Task: estimate the r2SCAN meta-GGA result for RaWO4 (No. 88).
Answer: bulk modulus 59 GPa, shear modulus 23 GPa and Young's modulus 60 GPa

Q: What does r2SCAN meta-GGA give for Li2S (No. 129)?
A: The bulk modulus is 40 GPa, the shear modulus is 22 GPa and the Young's modulus is 56 GPa.
When Li2S (Fm-3m) is measured, the bulk modulus is 52 GPa.

Task: estimate the r2SCAN meta-GGA result for ThIr (Cmcm).
Answer: bulk modulus 139 GPa, shear modulus 21 GPa and Young's modulus 61 GPa

Task: estimate the DFT (PBEsol) result for Co3Cu2Be2Al2 (No. 139).
Answer: bulk modulus 184 GPa, shear modulus 113 GPa and Young's modulus 281 GPa

Task: estimate the r²SCAN+rVV10 result for Cs2Mg4In2P3 (I4/mmm).
Answer: bulk modulus 28 GPa, shear modulus 8 GPa and Young's modulus 23 GPa

Q: What does r2SCAN meta-GGA give for Li3WO3N (No. 160)?
A: The bulk modulus is 65 GPa, the shear modulus is 39 GPa and the Young's modulus is 98 GPa.

Task: estimate the r2SCAN meta-GGA result for LiAuSb (No. 216).
Answer: bulk modulus 68 GPa, shear modulus 20 GPa and Young's modulus 54 GPa

Task: estimate the r2SCAN meta-GGA result for TiAl (No. 63).
Answer: bulk modulus 122 GPa, shear modulus 65 GPa and Young's modulus 166 GPa
When TiAl (P4/mmm) is measured, the shear modulus is 61.6 GPa (single crystal, unrelaxed, resolved on {111}<11-2> slip system, from measured elastic constants) and the Young's modulus is 176 GPa (polycrystal, 298 K, stoichiometric binary). When TiAl (γ, P4/mmm) is measured, the bulk modulus is 111 GPa.

Q: What does r2SCAN meta-GGA give for ZrNbP (Pnma)?
A: The bulk modulus is 180 GPa, the shear modulus is 107 GPa and the Young's modulus is 268 GPa.

Task: estimate the r²SCAN+rVV10 result for layered LiCoO2.
Answer: bulk modulus 169 GPa, shear modulus 106 GPa and Young's modulus 263 GPa
As measured, it has a bulk modulus of 149 GPa (powder, high-pressure X-ray diffraction), a shear modulus of 80 GPa (pulse-echo ultrasound) and a Young's modulus of 191 GPa (nanoindentation).

Q: What does r²SCAN+rVV10 give for RbClF4 (No. 140)?
A: The bulk modulus is 24 GPa, the shear modulus is 4 GPa and the Young's modulus is 12 GPa.

Task: estimate the r2SCAN meta-GGA result for NaAl(SO4)2 (No. 12).
Answer: bulk modulus 51 GPa, shear modulus 38 GPa and Young's modulus 91 GPa

Q: What does r2SCAN meta-GGA give for Ca2N (P-3m1)?
A: The bulk modulus is 36 GPa, the shear modulus is 14 GPa and the Young's modulus is 36 GPa.
In experiments on Ca2N (R-3m), the bulk modulus is 45 GPa (synchrotron powder XRD in a diamond-anvil cell at room temperature).

Q: What does r2SCAN meta-GGA give for LaRuGeSi (No. 63)?
A: The bulk modulus is 110 GPa, the shear modulus is 67 GPa and the Young's modulus is 167 GPa.

Task: estimate the r²SCAN+rVV10 result for Cs2GeSbAs (No. 2).
Answer: bulk modulus 16 GPa, shear modulus 8 GPa and Young's modulus 20 GPa

Q: What does r2SCAN meta-GGA give for Li3MgAu2In2 (No. 115)?
A: The bulk modulus is 67 GPa, the shear modulus is 30 GPa and the Young's modulus is 78 GPa.